{"compound": "Be3PdTe4", "space_group": "P42/mmc", "method": "r2SCAN+rVV10", "calculated band gap [eV]": 0.8}
{"compound": "Ba6Sn2NBr", "space_group": "R-3", "method": "r2SCAN", "calculated band gap [eV]": 0.7}
{"compound": "AlRuSbS2", "space_group": "Pca21", "method": "HSE06", "calculated band gap [eV]": 1.7}
{"compound": "TiSn7O16", "space_group": "Cmmm", "method": "HSE06", "calculated band gap [eV]": 3.2}
{"compound": "ScZrN2", "space_group": "R-3m", "method": "r2SCAN+rVV10", "calculated band gap [eV]": 0.0}
{"compound": "KIrO2", "space_group": "P63/mmc", "method": "HSE06", "calculated band gap [eV]": 3.4}
{"compound": "KAgTa2Si4O14", "space_group": "Cmm2", "method": "HSE06", "calculated band gap [eV]": 5.1}
{"compound": "α-AgSbS2", "space_group": "C2/c", "method": "DD-RSH-CAM with spin-orbit coupling", "calculated band gap [eV]": 2.1, "experiment": "band gap = 1.7 eV (miargyrite)"}
{"compound": "Te2Se", "space_group": "P2/c", "method": "HSE06", "calculated band gap [eV]": 1.2}
{"compound": "BeB2", "space_group": "R-3m", "method": "r2SCAN", "calculated band gap [eV]": 0.0}
{"compound": "MnSiN2", "space_group": "Pmc21", "method": "HSE06", "calculated band gap [eV]": 3.5, "experiment": "MnSiN2 (Pna21): band gap = 3.5 eV (powder, diffuse reflectance)"}
{"compound": "ordered CdTe0.5S0.5", "space_group": "R3m", "method": "r2SCAN", "calculated band gap [eV]": 0.5}